DFT results

crystal	space group	functional	result	measured
C1 Ti1 V1	P3m1, No. 156	DFT-r2SCAN	site-projected magnetic moment of Ti 0.10 Bohr magnetons; site-projected magnetic moment of V 0.29 Bohr magnetons	-
C12H12CuN10O6	P-1	r2SCAN+rVV10	site-projected magnetic moment of Cu 0.64 Bohr magnetons	-
TiBr3 (titanium tribromide)	P-1, No. 2	r2SCAN+U+rVV10	site-projected magnetic moment of Ti 0.89 Bohr magnetons	-
Mn1 Ru2 Ta1	P4/mmm, No. 123	DFT-r2SCAN	site-projected magnetic moment of Ta -0.05 Bohr magnetons; site-projected magnetic moment of Mn 3.71 Bohr magnetons; site-projected magnetic moment of Ru 0.18 Bohr magnetons	-
double perovskite Ca2MnReO6	P21/c	r2SCAN+U	site-projected magnetic moment of Mn 4.10 Bohr magnetons; site-projected magnetic moment of Re -0.35 Bohr magnetons	ordered moment = 4.35 μB (for Mn, at 2 K, by neutron diffraction, on a powder), ordered moment = 0.22 μB (monoclinic double perovskite, for Re, 2 K, neutron powder diffraction)
Au1 Sr1 Te3 V1	P21/m, No. 11	r2SCAN+rVV10	site-projected magnetic moment of V 2.27 Bohr magnetons	-
CeRhC2	P43	DFT-r2SCAN	site-projected magnetic moment of Ce 0.91 Bohr magnetons; site-projected magnetic moment of Rh -0.03 Bohr magnetons	ordered moment = 0.682 μB (for Ce, a root mean square over the incommensurate structure, at 0.3 K, by neutron diffraction, on a powder)
Al6 Cr1 Hf1	P4/mmm, No. 123	DFT-r2SCAN	site-projected magnetic moment of Hf 0.05 Bohr magnetons; site-projected magnetic moment of Cr 3.07 Bohr magnetons	-
O6 Pt2 Sc1	P-31m, No. 162	DFT-r2SCAN	site-projected magnetic moment of Pt 0.15 Bohr magnetons; site-projected magnetic moment of O 0.10 Bohr magnetons	-
Ba4 Nb3 O12 Y1	Im-3m, No. 229	DFT-r2SCAN	site-projected magnetic moment of Nb 0.26 Bohr magnetons	-
Ni2 Pd1 Pt2	C2/m, No. 12	DFT-r2SCAN	site-projected magnetic moment of Ni 1.01 Bohr magnetons; site-projected magnetic moment of Pd 0.31 Bohr magnetons; site-projected magnetic moment of Pt 0.39 Bohr magnetons	-
Np1 Pu3 S4	Pm-3m, No. 221	DFT-r2SCAN	site-projected magnetic moment of Np 3.72 Bohr magnetons; site-projected magnetic moment of Pu 5.04 Bohr magnetons	-
Na3Cr2VO6	C2/m	r2SCAN+U	site-projected magnetic moment of Cr 2.44 Bohr magnetons; site-projected magnetic moment of V -1.51 Bohr magnetons	-
Ag1 Cs1 Pu1 S3	Cmcm, No. 63	r2SCAN+rVV10	site-projected magnetic moment of Ag -0.05 Bohr magnetons; site-projected magnetic moment of Pu 4.12 Bohr magnetons	-
NaGdF4	I41/amd	DFT-r2SCAN	site-projected magnetic moment of Gd 6.88 Bohr magnetons	-
Rb2UF6 (rubidium hexafluorouranate(IV))	Immm, No. 71	r2SCAN+U	site-projected magnetic moment of U 1.68 Bohr magnetons	-
Bi1 Cd2 Hf1 O6	R3, No. 146	DFT-r2SCAN	site-projected magnetic moment of Bi 0.10 Bohr magnetons	-
Co1 Gd6 Te2	P-62m, No. 189	r2SCAN+rVV10	site-projected magnetic moment of Co -1.27 Bohr magnetons; site-projected magnetic moment of Te -0.05 Bohr magnetons	-
Ce1 Cl1 O3 Ti1	C2/m, No. 12	r2SCAN+U	site-projected magnetic moment of Ce 0.92 Bohr magnetons	-
Cr2 Na2 Te6 V1	C2/m, No. 12	r2SCAN+rVV10	site-projected magnetic moment of Cr 3.12 Bohr magnetons; site-projected magnetic moment of V 1.94 Bohr magnetons	-
Ac2 Cu1 Ni1 O6	Fm-3m, No. 225	r2SCAN+U	site-projected magnetic moment of Cu 0.82 Bohr magnetons; site-projected magnetic moment of Ni -0.79 Bohr magnetons; site-projected magnetic moment of O 0.16 Bohr magnetons	-
Fe1 Mg4 Rh5	P4/mmm, No. 123	DFT-r2SCAN	site-projected magnetic moment of Fe 3.46 Bohr magnetons	-
K2Be2AmF8	R-3m	DFT-r2SCAN	site-projected magnetic moment of Am 6.43 Bohr magnetons	-
Pu3 Rb4 Se8 Th1	R-3m, No. 166	r2SCAN+rVV10	site-projected magnetic moment of Th 0.04 Bohr magnetons; site-projected magnetic moment of Pu 5.05 Bohr magnetons	-
Zr6VGa2	P-62m	DFT-r2SCAN	site-projected magnetic moment of V -1.15 Bohr magnetons	-
Ce3WO6Cl3	P63/m	r2SCAN+U	site-projected magnetic moment of Ce 0.94 Bohr magnetons	-
Am1 Cs1 S2	R-3m, No. 166	r2SCAN+rVV10	site-projected magnetic moment of Am 5.88 Bohr magnetons; site-projected magnetic moment of S -0.12 Bohr magnetons	-
Na1 Ni1 Se3 U1	Cmcm, No. 63	DFT-r2SCAN	site-projected magnetic moment of Ni -0.84 Bohr magnetons; site-projected magnetic moment of U 1.98 Bohr magnetons	-
F6 K1 Rb2 V1	C2/m, No. 12	r2SCAN+U	site-projected magnetic moment of V 1.54 Bohr magnetons	-
Ba3YPd2O9	P-3m1	DFT-r2SCAN	site-projected magnetic moment of Pd 0.16 Bohr magnetons	-
LiPuBi	P63/mmc	DFT-r2SCAN	site-projected magnetic moment of Li 0.05 Bohr magnetons; site-projected magnetic moment of Pu 5.53 Bohr magnetons; site-projected magnetic moment of Bi -0.11 Bohr magnetons	-
Bi1 Np1 O6 Sc1	P-31c, No. 163	DFT-r2SCAN	site-projected magnetic moment of Np 1.02 Bohr magnetons; site-projected magnetic moment of O -0.04 Bohr magnetons	-